| compound | space group | theory | V/N [Å³/atom] | experiment |
|---|---|---|---|---|
| LaAlO3 | No. 74 | r2SCAN | 10.9 | LaAlO3 (Pm-3m): volume 11.11 Å³/atom (diffraction) |
| CoCu | No. 166 | PET-OMat-S (machine-learned potential) | 11.3 | - |